DFT results

Crystal	Symmetry	Functional	Volume [Å³ per atom]	measured
Hf<sub>2</sub>Pt<sub>2</sub>InBi	I-42d	r2SCAN meta-GGA	22.0	-
SrV<sub>2</sub>TeO<sub>8</sub>	C2/m	r2SCAN meta-GGA	15.6	SrV2TeO8 (P-1): volume 14.86 Å³/atom (293 K, diffraction)
CsInSnBr<sub>6</sub>	P312	r2SCAN+rVV10	40.6	-
Ca<sub>2</sub>MgBi<sub>2</sub>	Cmc2<sub>1</sub>	r2SCAN+rVV10	31.0	-
PuTh2Na3N6	C2/m	r2SCAN meta-GGA	15.9	-
V3Cr3Ga2	R32	r2SCAN meta-GGA	13.9	-
TaMoB2	Amm2	r2SCAN meta-GGA	10.8	-
magnesium indium selenide (MgIn<sub>2</sub>Se<sub>4</sub>)	P-1	r2SCAN+rVV10	27.3	-
SrRu<sub>4</sub>B<sub>4</sub>	P4<sub>2</sub>/n	r2SCAN meta-GGA	12.7	-
Mg<sub>3</sub>BiN	Pm-3m	r2SCAN meta-GGA	17.0	-
LaFe<sub>2</sub>Al<sub>9</sub>	I4<sub>1</sub>/amd	r2SCAN meta-GGA	16.2	-
ordered Pd<sub>2</sub>Sb<sub>0.5</sub>As<sub>0.5</sub>	Cmc2<sub>1</sub>	r2SCAN meta-GGA	16.6	-